Calculated properties

Compound; Space group; Case; measured; Method; Remark; Maximum zone-center phonon frequency (no LO-TO splitting) [cm^-1]
AlB2-type ZrB2; No. 191; (10-10) biaxial strain, ε = -0.5%; -; MACE-MPA-0 (machine-learned potential); without LO-TO splitting; 726
CdZn4S5; R3m; -; -; r2SCAN; without LO-TO splitting; 346
Be2Hg2ZnS5; No. 119; [110] axis strained by -3.6%, remaining dimensions unchanged; -; PBEsol; without LO-TO splitting; 587
ordered Cd0.5Mg0.5S; No. 160; -; -; MACE-MPA-0 (machine-learned potential); without LO-TO splitting; 360
Cu2SnS3; Imm2; -; -; PBEsol; without LO-TO splitting; 341
Nb2C; No. 164; (10-10) biaxial strain, ε = +0.8%; -; SevenNet-0 (machine-learned potential); without LO-TO splitting; 529
Cu2ZnCl4; No. 121; -; -; optB88-vdW; without LO-TO splitting; 267
NaBiHf2O6; Imm2; -1% uniaxial strain along [001]; -; HISS+SOC; without LO-TO splitting; 830
NbMoSSe3; P3m1; -; -; rVV10; without LO-TO splitting; 361
Pb3Ge2Si; Imm2; -; -; PET-MAD-S 1.6 (machine-learned potential); without LO-TO splitting; 358
ordered Sr0.5Ca0.5Au; No. 225; -; -; LDA; without LO-TO splitting; 177
L10 CoPt; -; [110] axis strained by +2.4%, remaining dimensions unchanged; -; MEAM (force field); without LO-TO splitting; 212
Cs2TeI4; No. 139; -; -; r2SCAN; without LO-TO splitting; 125
ZrPd2Au; No. 139; pressure: 5 GPa; -; PET-OMat-S (machine-learned potential); without LO-TO splitting; 184
GaAl2N3; No. 129; -; -; r2SCAN; without LO-TO splitting; 830
InGaAsSb; P21/m; on the lattice of InGaPSb; -; PBEsol; without LO-TO splitting; 217
Li3BiSe4; No. 65; -; -; HSEsol; without LO-TO splitting; 323
ordered GaP0.6Sb0.4; No. 160; uniaxial [11-20] strain of -0.8%; -; SevenNet-0 (machine-learned potential); without LO-TO splitting; 340
Be2ZnSSe2; No. 36; -; -; PBE0; without LO-TO splitting; 542
Bi2Pd; No. 139; -; -; PBEsol; without LO-TO splitting; 104
Mg2AuCu; No. 123; -; -; PBEsol; without LO-TO splitting; 288
PbO2; No. 12; [010] axis strained by +3%, remaining dimensions unchanged; unstrained PbO2 (P42/mnm): highest zone-centre phonon = 653 cm⁻¹ (Raman); PET-OMat-S (machine-learned potential); without LO-TO splitting; 545
CaZrP2; No. 166; -; -; PBEsol; without LO-TO splitting; 327
Sr2NH; No. 164; -; -; HSE06; without LO-TO splitting; 724
Be2PbZnTe4; No. 156; at the lattice parameters of Be2HgZnTe4; -; HSE06; without LO-TO splitting; 494
Au2Al2Se3Te; No. 5; pressure: 6 GPa; -; PBEsol; without LO-TO splitting; 385
MgZrCuAg; No. 216; -; -; PET-OMAD-S (machine-learned potential); without LO-TO splitting; 251
Heusler TiCo2Al; -; uniaxial [110] strain of +1%; -; SevenNet-l3i5 (machine-learned potential); without LO-TO splitting; 263
LaAgSeS; P3m1; -; -; SevenNet-0 (machine-learned potential); without LO-TO splitting; 271
BiO2; No. 15; uniaxial [100] strain of -2.4%; -; r2SCAN; without LO-TO splitting; 678
BaMgSiSn2; No. 119; at the lattice parameters of BaMgGaSn2; -; PBEsol; without LO-TO splitting; 230
Ga2AlB3N2Sb4; No. 8; -; -; PET-MAD-S 1.6 (machine-learned potential); without LO-TO splitting; 1153